[GW (G₀W₀@r²SCAN)] Ge3Si3N8 [#146], +3% strain along [0001], no Poisson relaxation: calculated VBM–CBM gap = 4.6 eV
[r2SCAN meta-GGA] CuCoSnSe4 [#74]: Voigt–Reuss–Hill shear modulus = 39.96 GPa, Young's modulus E in the Hill approximation = 102.5 GPa, Poisson's ratio from the Hill-averaged bulk and shear moduli = 0.283, longitudinal acoustic velocity (polycrystalline average) = 4.569 km s⁻¹, polycrystalline transverse sound velocity = 2.513 km s⁻¹
[MACE-MPA-0 (machine-learned potential)] U2BiN2 [#139], biaxially strained by +2.4% in the (001) plane: V/N = 19 Å³/atom [experiment: unstrained U2BiN2 (I4/mmm): volume = 19.37 Å³/atom (diffraction)]
[DFT-LDA] ZnI2, freestanding sheet: IP = 6.1 eV
[PET-OMat-S (machine-learned potential)] Li3Ga [Fm-3m]: V/N = 16 Å³/atom
[r2SCAN meta-GGA] PbCoF4 [C2/m]: Voigt–Reuss–Hill shear modulus = 19.65 GPa, Young's modulus E in the Hill approximation = 51.69 GPa, largest local magnetic moment (spin contribution) = 2.757 μB, Poisson's ratio from the Hill-averaged bulk and shear moduli = 0.316, longitudinal acoustic velocity (polycrystalline average) = 3.379 km s⁻¹, polycrystalline transverse sound velocity = 1.754 km s⁻¹
[PET-OMAD-S (machine-learned potential)] La4PtO8 [Cmmm]: V/N = 15 Å³/atom
[DFT (PBEsol)] Cd2MgSSe2 [#164]: lowest zone-center optical phonon frequency (negative if imaginary) = 61.88 cm^-1, strong optical absorption onset E_onset at 10 μm⁻¹ = 2.516 eV, reflectivity at 589 nm = 31.64 %, RI at 589 nm = 3.561, imaginary part of the refractive index at 589 nm = 0.180, RI at 193 nm = 1.635
[r2SCAN meta-GGA] Ag6HgGa [#123]: E_f = 0.0 eV atom⁻¹
[HSE06 hybrid DFT] ZnTe [P6422]: calculated lowest direct bandgap = 1.293 eV [experiment: ZnTe (F-43m): band gap = 2.26 eV (298 K)]
[DFT (PBEsol)] MnFe6Co [P4/mmm], +1.5% uniaxial strain along [001], other dimensions held: net spin moment = 2.0 μ_B/atom
[optPBE-vdW] In2AsPS6 [Pmmn]: V/N = 26 Å³/atom